First-principles data

DFT-PBE predicts that MnPtNi6 (P4/mmm, #123) has an energy of formation of -0.1 eV/atom.

r2SCAN+rVV10 gives Al3B5N8 (Pm, #6) (remark: doubtful: it includes the strain energy of another functional's geometry) an energy of formation of -1.1 eV/atom.

Experimentally, TiSi2 (Fddd) has a = 4.8, b = 8.268, c = 8.552 Å (diffraction, on the paper's own axes). Experimentally, unstrained TiSi2 (orthorhombic, Fddd) has a density of 3.9 g/cm³. DFT-PBEsol gives C54-titanium disilicide (+2.25% uniaxial deformation along [010]) a lattice constant a of 4.753 Å, a lattice constant b of 8.367 Å, a lattice constant c of 8.492 Å, a density of 4.092 g/cm³, a mean distance to the nearest neighbour of 2.524 Å and a shortest distance from Si to its first shell of neighbours of 2.518 Å.

DFT-PBEsol predicts that tetratantalum hafnium pentacarbide (HfTa4C5) (C2/m, #12) (-1.6% uniaxial deformation along [010]) has a density of states within about 0.2 eV of the Fermi level of 0.269 states/eV per atom, an energy relative to the unstrained cell of 4.802 meV/atom and a uniaxial stress, positive in tension of -8.582 GPa.

r2SCAN+D3(BJ) predicts that paraelectric antimony sulfoiodide has a mean electron mass of 0.37 m_e.

rSCAN predicts that PdPtSn2 (Pmn21, #31) (+3% shear deformation between [010] and [100]) has a calculated band gap of 0.0 eV.

MACE-MPA-0 (machine-learned potential) gives Hf3Nb2Al3 (P63/mcm) a volume of 19 Å³/atom.

DFT-PBE gives Ti2SiN4 (I-42d, #122) a density of 3.868 g/cm³, a mean distance to the nearest neighbour of 1.791 Å, a lattice constant a of 6.977 Å, a lattice constant c of 6.345 Å and a mean distance from the Ti site to its 4 nearest neighbours of 1.979 Å.

DFT-PBEsol predicts that SnCdGe2As4 (Cm, #8) has an energy of formation of 0.2 eV/atom.

DFT-PBE predicts that LaYGa2O6 (P4/mmm, #123) (pressurized to 3 GPa) (remark: doubtful) has a hole mass (harmonic mean over directions) of 0.876 m_e.

As measured, Si3N4 (amorphous) has an electron mass of 0.5 m_e (film, approximate value). WC predicts that beta-silicon nitride (P63/m, #176) (-1.5% (10-10) biaxial strain) has a mean electron mass of 0.66 m_e.

PBE+D4 predicts that InAuO (Cmme, #67) has an energy of formation of -0.3 eV/atom.

DFT-PBEsol predicts that Nb2W2Mo3 (R3m) (at 20 GPa) has a lattice constant a of 2.939 Å, a lattice constant c of 42.91 Å, a density of 13.06 g/cm³, a mean distance to the nearest neighbour of 2.631 Å, a shortest distance from Nb to its first shell of neighbours of 2.654 Å and a longest distance from Nb to its first shell of neighbours of 2.939 Å.

DFT-HSE06 gives ordered MoS0.5Se1.5 (P3m1, #156) (+3.6% uniaxial deformation along [0001]) a calculated band gap of 1.2 eV.

In experiments on CdS (P63mc), the band gap is 2.42 eV (hexagonal). DFT-r2SCAN predicts that wurtzite cadmium sulphide has a calculated band gap of 1.5 eV.

SCAN gives Ta3C2 (P63/mmc) (remark: doubtful: the k-mesh, or the interpolation on it, may be too coarse) a density of states within about 0.2 eV of the Fermi level of 0.546 states/eV per atom.

PBE+U gives Y3Cr5GeO14 (P3, #143) a volume of 12 Å³/atom.

DFT-PBE gives KCr3O8 (C2/m, #12) (FM state) a calculated band gap of 0.5 eV.

DFT-PBE gives Ca4Ni5As5 (Cmcm) a net moment of 0.0 μB/atom.

DFT-PBE gives Hg2BiCl (R3m) a density of states within about 0.2 eV of the Fermi level of 0.203 states/eV per atom.

DFT (LDA) gives ordered YIn0.5Ga0.5O3 (P-6m2, #187) (pressurized to 12 GPa) a calculated band gap of 2.6 eV.

DFT-r2SCAN gives PbSi5Ge6 (P3m1, #156) (+1.5% uniaxial deformation along [0001]) a lattice constant a of 3.964 Å, a lattice constant c of 20.25 Å, a density of 4.721 g/cm³, a mean distance to the nearest neighbour of 2.439 Å, a shortest distance from Si to its first shell of neighbours of 2.401 Å and a longest distance from Si to its first shell of neighbours of 2.443 Å.

DFT-PBE gives InNbO2S2 (Cmmm) a density of 4.969 g/cm³, a mean distance to the nearest neighbour of 2.175 Å, a lattice constant a of 6.763 Å, a lattice constant b of 8.940 Å, a lattice constant c of 3.359 Å and a mean distance from the Nb site to its 2 nearest neighbours of 1.988 Å.

DFT-PBEsol gives Mg2H2SnO5 (Imm2, #44) a volume of 14 Å³/atom.

Experimentally, CaH2O2 (P-3m1) has a volume of 10.96 Å³/atom (diffraction). PBE+D3(BJ) gives portlandite CaH2O2 a volume of 11 Å³/atom.

As measured, unstrained WSe2 (P63/mmc) has a band gap of 1.2 eV (indirect). GW (G0W0@PBE) gives 2H-tungsten diselenide (-0.8% (0001) biaxial strain) a calculated band gap of 1.2 eV.

In experiments on Au (Fm-3m), the volume is 16.96 Å³/atom (diffraction). PW91 gives body-centered cubic gold a volume of 18 Å³/atom.

CHGNet 0.3.0 (machine-learned potential) predicts that Ti5CN4 (Immm, #71) ([001] axis strained by -2.4%, remaining dimensions unchanged) has an energy relative to the unstrained cell of 6.628 meV/atom and a uniaxial stress, positive in tension of -9.342 GPa.

GFN1-xTB (tight binding) predicts that ordered Ge0.7Si0.3 (R3m, #160) (+0.5% (11-20) biaxial strain) has an energy relative to the unstrained cell of 0.520 meV/atom and a mean in-plane stress, positive in tension of 0.692 GPa.

PBE+U predicts that Ca2Mn2SiO7 (P21, #4) has a lattice constant a of 5.258 Å, a lattice constant b of 7.225 Å, a lattice constant c of 8.230 Å and a β of the conventional cell of 93.90 °.

rev-vdW-DF2 predicts that Ge2SbGaTe5 (P3m1) (-1.5% biaxial strain in the (0001) plane) has a volume of 28 Å³/atom.

DFT-r2SCAN gives SbMnO3 (P63/mmc) (remark: doubtful: it includes the strain energy of another functional's geometry) an energy of formation of -1.5 eV/atom.